{"compound": "Eu2IrCu3", "space_group": "R-3m", "method": "r²SCAN", "largest atomic moment [μB]": 6.79, "magnetisation [T]": 1.57, "size of the spin polarisation at Fermi level [%]": 43, "lead of parallel spins over the best other order [meV per magnetic atom]": 15}
{"compound": "Ba2BeIrO6", "space_group": "P-3m1", "method": "r²SCAN", "largest atomic moment [μB]": 0.93, "magnetisation [T]": 0.00, "lead of parallel spins over the best other order [meV per magnetic atom]": -116}
{"compound": "GdCrAlB6", "space_group": "Imm2", "method": "GGA-PBE", "largest atomic moment [μB]": 6.89, "magnetisation [T]": 0.00, "size of the spin polarisation at Fermi level [%]": 0.0, "lead of parallel spins over the best other order [meV per magnetic atom]": -10}
{"compound": "La2Mn2Ge3Si", "space_group": "I-4m2", "method": "r²SCAN", "largest atomic moment [μB]": 3.66, "magnetisation [T]": 0.02, "size of the spin polarisation at Fermi level [%]": 14, "lead of parallel spins over the best other order [meV per magnetic atom]": -131.9}
{"compound": "MoICl6", "space_group": "C2/m", "method": "r2SCAN+U+rVV10", "largest atomic moment [μB]": 2.05, "magnetisation [T]": 0.00, "lead of parallel spins over the best other order [meV per magnetic atom]": -8}
{"compound": "Rb3NiO2(O2)2", "space_group": "C2/c", "method": "r2SCAN+U", "largest atomic moment [μB]": 0.78, "magnetisation [T]": 0.17, "lead of parallel spins over the best other order [meV per magnetic atom]": 2}
{"compound": "Hf2CoOs", "space_group": "Fm-3m", "method": "r²SCAN", "largest atomic moment [μB]": 1.48, "magnetisation [T]": 0.18, "size of the spin polarisation at Fermi level [%]": 62, "lead of parallel spins over the best other order [meV per magnetic atom]": 45}
{"compound": "CaZrCoSi", "space_group": "P4/nmm", "method": "r²SCAN", "largest atomic moment [μB]": 0.94, "magnetisation [T]": 0.00, "size of the spin polarisation at Fermi level [%]": 0.0, "lead of parallel spins over the best other order [meV per magnetic atom]": -21}
{"compound": "Fe2Se3", "space_group": "C2/m", "method": "GGA-PBE", "largest atomic moment [μB]": 2.28, "magnetisation [T]": 0.00, "size of the spin polarisation at Fermi level [%]": 0.0}
{"compound": "MnGaSb2O6", "space_group": "P-1", "method": "r2SCAN+rVV10", "largest atomic moment [μB]": 3.21, "magnetisation [T]": 0.00, "lead of parallel spins over the best other order [meV per magnetic atom]": -24}
{"compound": "Mn4FeIr", "space_group": "Cmmm", "method": "r²SCAN", "largest atomic moment [μB]": 3.70, "magnetisation [T]": 0.00, "size of the spin polarisation at Fermi level [%]": 0.0, "lead of parallel spins over the best other order [meV per magnetic atom]": -258}
{"compound": "CoFeO2(OH)2", "space_group": "P21/c", "method": "r²SCAN", "largest atomic moment [μB]": 3.78, "magnetisation [T]": 0.00, "lead of parallel spins over the best other order [meV per magnetic atom]": -173}
{"compound": "B2 TiCo", "method": "r²SCAN", "largest atomic moment [μB]": 1.40, "magnetisation [T]": 0.39, "size of the spin polarisation at Fermi level [%]": 66, "lead of parallel spins over the best other order [meV per magnetic atom]": 84}
{"compound": "Fe3AlO6", "space_group": "Ima2", "method": "r²SCAN", "largest atomic moment [μB]": 3.78, "magnetisation [T]": 0.00, "lead of parallel spins over the best other order [meV per magnetic atom]": -322}
{"compound": "gamma-FeO(OH)", "space_group": "Cmc21", "method": "GGA-PBE", "largest atomic moment [μB]": 3.48, "magnetisation [T]": 0.00, "lead of parallel spins over the best other order [meV per magnetic atom]": -299, "observed": "FeO(OH) (Pnma): ordered moment 4.45 μB (powder, for Fe, neutron diffraction); FeO(OH) (α, goethite, Pnma): saturation magnetisation 0.0025 T (298 K, approximate, weak ferromagnetism of antiferromagnet)"}
{"compound": "MnFeSi", "space_group": "P-62m", "method": "r²SCAN", "largest atomic moment [μB]": 3.16, "magnetisation [T]": 1.60, "size of the spin polarisation at Fermi level [%]": 55, "lead of parallel spins over the best other order [meV per magnetic atom]": 74}
{"compound": "KPd3O6", "space_group": "C2/m", "method": "HSE06+D3", "largest atomic moment [μB]": 0.56, "magnetisation [T]": 0.00, "lead of parallel spins over the best other order [meV per magnetic atom]": 0.0}
{"compound": "Co8H", "space_group": "P-3m1", "method": "r²SCAN", "largest atomic moment [μB]": 1.98, "magnetisation [T]": 1.87, "size of the spin polarisation at Fermi level [%]": 66, "lead of parallel spins over the best other order [meV per magnetic atom]": 140.3}
{"compound": "CdFeF4", "space_group": "I41", "method": "r2SCAN+U", "largest atomic moment [μB]": 3.44, "magnetisation [T]": 0.00, "lead of parallel spins over the best other order [meV per magnetic atom]": -3}
{"compound": "CoFeN", "space_group": "P4mm", "method": "r²SCAN", "remark": "the magnetic order is undecided", "largest atomic moment [μB]": 2.83, "magnetisation [T]": 0.00, "size of the spin polarisation at Fermi level [%]": 0.0, "lead of parallel spins over the best other order [meV per magnetic atom]": -4}
{"compound": "CaNiO2", "space_group": "R-3m", "method": "r2SCAN+U", "largest atomic moment [μB]": 1.70, "magnetisation [T]": 0.00, "lead of parallel spins over the best other order [meV per magnetic atom]": -1}
{"compound": "MnVO3", "space_group": "Cc", "method": "r2SCAN+U", "remark": "the magnetic order is undecided", "largest atomic moment [μB]": 4.10, "magnetisation [T]": 0.22, "lead of parallel spins over the best other order [meV per magnetic atom]": -0.9}
{"compound": "LiV2O4", "space_group": "Imma", "method": "r2SCAN+U", "largest atomic moment [μB]": 1.38, "magnetisation [T]": 0.50, "lead of parallel spins over the best other order [meV per magnetic atom]": 6.1}
{"compound": "Na2Mn2SbAs", "space_group": "P4mm", "method": "r²SCAN", "largest atomic moment [μB]": 4.03, "magnetisation [T]": 0.00, "lead of parallel spins over the best other order [meV per magnetic atom]": -382}
{"compound": "europium(II) iodide (EuI2)", "space_group": "P21/c", "method": "r2SCAN+rVV10", "largest atomic moment [μB]": 6.94, "magnetisation [T]": 0.68, "lead of parallel spins over the best other order [meV per magnetic atom]": 1}
{"compound": "Fe3Ni4As4", "space_group": "P4mm", "method": "r²SCAN", "largest atomic moment [μB]": 2.81, "magnetisation [T]": 0.19, "size of the spin polarisation at Fermi level [%]": 34, "lead of parallel spins over the best other order [meV per magnetic atom]": -83}
{"compound": "Li2CoGeO4", "space_group": "Pc", "method": "GGA-PBE", "largest atomic moment [μB]": 2.34, "magnetisation [T]": 0.00, "lead of parallel spins over the best other order [meV per magnetic atom]": -4}
{"compound": "LiAg3Ru2O6", "space_group": "C2/m", "method": "GGA-PBE", "largest atomic moment [μB]": 1.03, "magnetisation [T]": 0.00, "size of the spin polarisation at Fermi level [%]": 0.0, "lead of parallel spins over the best other order [meV per magnetic atom]": -6}
{"compound": "WI2Br2", "space_group": "Cmmm", "method": "r2SCAN+U+rVV10", "largest atomic moment [μB]": 1.44, "magnetisation [T]": 0.14, "lead of parallel spins over the best other order [meV per magnetic atom]": 1}
{"compound": "A-type Eu2O3", "space_group": "P-3m1", "method": "r2SCAN+rVV10", "largest atomic moment [μB]": 5.94, "magnetisation [T]": 1.98, "lead of parallel spins over the best other order [meV per magnetic atom]": 1}
{"compound": "Ca2Co3Ge5", "space_group": "Ibam", "method": "r²SCAN", "largest atomic moment [μB]": 1.02, "magnetisation [T]": 0.08, "size of the spin polarisation at Fermi level [%]": 3, "lead of parallel spins over the best other order [meV per magnetic atom]": 2}
{"compound": "nickel selenite (NiSeO3)", "space_group": "Pnma", "method": "r2SCAN+U", "largest atomic moment [μB]": 1.71, "magnetisation [T]": 0.00, "lead of parallel spins over the best other order [meV per magnetic atom]": -20, "observed": "ordered moment 2.11 μB (perovskite, for Ni, 2.3 K, neutron powder diffraction)"}